{"formula": "GaAl2N3", "sg": "I-4m2", "xc": "r²SCAN", "E_form [eV atom⁻¹]": -1.29}
{"formula": "Ba2SrB2O6", "sg": "C2/m", "case": "Cu_i^{0}, 33-atom host supercell", "xc": "MS1", "total magnetization of the cell [μ_B]": 1, "largest local spin magnetic moment μ_spin [μ_B]": 0.048}
{"formula": "Mg5Sc3(100) surface", "sg": "I4/mmm", "case": "film 7.5 angstroms in thickness", "xc": "r²SCAN", "mean nearest-neighbour distance [Å]": 3.042, "height difference between the highest and lowest nuclei in the film [Å]": 5.264, "shortest interatomic distance d_min [Å]": 2.979}
{"formula": "GaS", "sg": "R-3m", "case": "Mo_S, 1-in-14 replacement", "xc": "PBEsol", "remark": "doubtful: it includes the strain energy of another functional's geometry", "energy of substitution [eV]": 5.39}
{"formula": "Ca2Sb2O7", "sg": "Fd-3m", "case": "Ge_Sb, 1-in-8 replacement", "xc": "HISS", "calculated widest gap in the density of states around EF [eV]": 2.245, "calculated highest occupied to lowest unoccupied eigenvalue gap [eV]": 0.000, "total magnetization of the cell [μ_B]": 1, "largest local spin magnetic moment μ_spin [μ_B]": 0.251, "observed": "Ca2Sb2O7 (Imma): optical gap 4.5 eV (from a Tauc plot, at an unstated temperature, by diffuse reflectance, on a powder)"}
{"formula": "RbSrSb", "sg": "P4/nmm", "xc": "r²SCAN", "effective mass of electrons [m_0]": 0.25}
{"formula": "Ba2Nb5O9", "sg": "P4/mmm", "case": "Sc_Nb (5-fold site), 1-in-10 replacement", "xc": "r²SCAN", "mean density of states in a window of roughly ±0.4 eV centred on EF [states/eV per atom]": 0.210}
{"formula": "CuGe2P3", "sg": "Imm2", "case": "neutral Cu vacancy, 30-atom cell", "xc": "HSE06", "mean density of states in a window of roughly ±0.4 eV centred on EF [states/eV per atom]": 0.102}